| formula | space group | theory | formation energy per atom [eV per atom] | lab value |
|---|---|---|---|---|
| SnTaSe2 | P-6m2 | r2SCAN | -0.69 | - |
| half-Heusler LiMgSb | - | r2SCAN | -0.70 | - |
| K2V3O8 | P4bm | r2SCAN | -2.59 | - |
| Ca(PF6)2 | P-4m2 | r2SCAN+rVV10 | -3.12 | - |
| MgMo3S4 | P-1 | r2SCAN+rVV10 | -0.99 | - |
| CrMoTe4 | P-6m2 | r2SCAN+rVV10 | -0.26 | - |
| Fe9Co7 | Pm-3m | r2SCAN | -0.20 | - |
| KNaZn3O4 | Cm | r2SCAN | -1.58 | - |
| NaCl-type LaSb | - | r2SCAN | -1.53 | formation enthalpy -261.1 kJ/mol (300 K, direct-reaction isoperibol calorimetry) |
| MnGa2 | P-1 | r2SCAN | -0.10 | - |
| Sr2MgTeO6 | C2/m | r2SCAN+rVV10 | -2.63 | - |
| ScO | Pmmn | r2SCAN | -3.14 | - |
| W2B3 | Imm2 | r2SCAN | -0.30 | - |
| MnCo2Ga3 | P4/mmm | r2SCAN | -0.17 | - |
| K3SbO4 | P2/c | r2SCAN | -1.70 | - |
| CsCl-type CaTl | Pm-3m | r2SCAN | -0.53 | formation enthalpy -39 kcal/mol (CsCl type, 298 K) |
| Sr2V3O9 | Cc | r2SCAN+U | -2.85 | - |
| CsVOF3 | Pbam | r2SCAN | -3.09 | - |
| Mn3Si2Se6 | P-31c | r2SCAN | -0.72 | - |
| TcRh3 | P63/mmc | r2SCAN | -0.09 | - |
| LiZnP | F-43m | r2SCAN | -0.52 | - |
| dolomite-type SrSn(BO3)2 | R-3 | r2SCAN | -2.62 | - |
| KZnSb | P63/mmc | r2SCAN | -0.52 | - |
| FeAlSi | P4mm | r2SCAN | -0.17 | - |
| CaAu | Cmcm | r2SCAN | -0.85 | - |
| BaGa4Se7 | Pc | HSE06 | -1.02 | - |
| Li3Ni4SbO8 | I4/mmm | HSE06 | -1.65 | - |
| CuFeO3 | P212121 | r2SCAN+U+rVV10 | -1.03 | - |
| Ti3GeN2 | P63/mmc | r2SCAN | -1.50 | - |
| sphalerite-type CdSe | - | r2SCAN | -0.77 | CdSe (wurtzite, P63mc): formation enthalpy -34.6 kcal/mol (298 K) |
| Nd6SbO12 | R-3 | r2SCAN | -3.20 | - |
| Cd2OTe | I-42d | r2SCAN+rVV10 | -0.78 | - |